1. CaTaO2N (Pmc21, no. 26): optB88-vdW formation energy -2.7 eV/atom
2. monoclinic KClO3: DFT-HSE06 formation energy -0.7 eV/atom; vs experiment: formation enthalpy = -397.7 kJ/mol (298.15 K, National Bureau of Standards evaluation of thermochemical measurements)
3. layered LiCoO2: optB86b-vdW formation energy -1.7 eV/atom; vs experiment: formation enthalpy = -678.1 kJ/mol (powder, 298 K, high-temperature oxide melt drop solution calorimetry)
4. Tb4GaSbS9 (Aea2): revPBE formation energy -1.5 eV/atom
5. Cs2ZnGe3Te8 (P212121): PBE+D3 formation energy -0.4 eV/atom
6. antifluorite Li2S: DFT-r2SCAN formation energy -1.5 eV/atom; vs experiment: formation enthalpy = -441.4 kJ/mol (298 K)
7. B2 LuPd: DFT-HSE06 formation energy -1.0 eV/atom
8. ScAu (Pm-3m, no. 221): AM05 formation energy -0.8 eV/atom; vs experiment: formation enthalpy = -152 kJ/mol